compound & space group & theory & remark & result & lab value \\
\hline
Li$_2$FeO$_3$ & R$\bar{3}$c, rhombohedral & DFT (r2SCAN) & - & largest atomic moment 3.13 μB; magnetisation 0.00 T; size of the spin polarisation at Fermi level 0.0 %; lead of parallel spins over the best other order -24 meV per magnetic atom & - \\
RbGd$_2$MnO$_5$ & P4/mbm, tetragonal & DFT-PBE & - & largest atomic moment 6.78 μB; magnetisation 0.91 T; lead of parallel spins over the best other order -21 meV per magnetic atom & - \\
K2RuBr6 & I4/mmm & r2SCAN+rVV10 & - & largest atomic moment 1.38 μB; magnetisation 0.00 T & - \\
Mg$_3$Fe$_3$O$_4$(BO$_3$)$_2$ & P2/m, monoclinic & DFT (r2SCAN) & the magnetic order is undecided & largest atomic moment 3.82 μB; magnetisation 0.34 T; size of the spin polarisation at Fermi level 50 %; lead of parallel spins over the best other order -26 meV per magnetic atom & - \\
La$_2$Ga$_2$VO$_7$F & P4bm, tetragonal & r2SCAN+U & - & largest atomic moment 1.46 μB; magnetisation 0.00 T; lead of parallel spins over the best other order -2.2 meV per magnetic atom & - \\
CoSiP & Pmn2$_1$, orthorhombic & DFT (r2SCAN) & - & largest atomic moment 0.21 μB; magnetisation 0.05 T; size of the spin polarisation at Fermi level 20 %; lead of parallel spins over the best other order 1 meV per magnetic atom & - \\
RbMnAs & P4/nmm, tetragonal & DFT (r2SCAN) & - & largest atomic moment 4.12 μB; magnetisation 0.00 T & ordered moment 4.05 μB (powder, for Mn, 10.6 K, neutron diffraction) \\
K$_2$CoPdF$_6$ & Fm$\bar{3}$m, cubic & r2SCAN+U & - & largest atomic moment 2.56 μB; magnetisation 0.08 T; lead of parallel spins over the best other order -155 meV per magnetic atom & - \\
Sr2CrOsO6 & R-3 & hybrid DFT (HSE06) & - & largest atomic moment 2.35 μB; magnetisation 0.00 T & ordered moment 2.03 μB (for Cr, 2 K, neutron powder diffraction), saturation moment per atom 0.022 μB (polycrystal, 4.5 K, vibrating-sample magnetometry up to 35 T) \\
TlVHBr2 & Cmcm & hybrid DFT (HSE06) & - & largest atomic moment 1.89 μB; magnetisation 0.00 T; lead of parallel spins over the best other order -180 meV per magnetic atom & - \\
Li$_3$NiMn$_2$O$_6$ & C2, monoclinic & r2SCAN+U & - & largest atomic moment 3.35 μB; magnetisation 0.00 T; lead of parallel spins over the best other order -10 meV per magnetic atom & - \\
InCr$_2$VS$_6$ & R$\bar{3}$, rhombohedral & r2SCAN+rVV10 & - & largest atomic moment 2.79 μB; magnetisation 0.50 T; lead of parallel spins over the best other order 3 meV per magnetic atom & - \\